Simulation summary

HgTe (F-43m), at 8 GPa by PBEsol -> average volume per atom 30.2 A^3/atom [experimental value: HgTe (F-43m) at ambient pressure: volume 33.50 Å³/atom (diffraction)]
ordered HgS₀.₂₅Se₀.₇₅ (Cm, #8) by r2SCAN -> average volume per atom 28.7 A^3/atom
NaPbTeF (P4/nmm, #129), under 6 GPa by r2SCAN -> average volume per atom 21.9 A^3/atom
NaSnAs (P3m1, #156) by r2SCAN -> average volume per atom 27.5 A^3/atom
MgZn₄SSe₄ (I4̄m2, #119), -2% axial strain in the [001] direction by optB88-vdW -> average volume per atom 23.2 A^3/atom
PtCd2 (Fm-3m) by LDA -> average volume per atom 20.5 A^3/atom
Ti₄Cr₄C₃N (I4mm, #107) by r2SCAN -> average volume per atom 10.7 A^3/atom
Mg₂Sc₂MoWO₈ (C2/m, #12), +1.5% axial strain in the [010] direction by r2SCAN (remark: not the ground state) -> average volume per atom 11.7 A^3/atom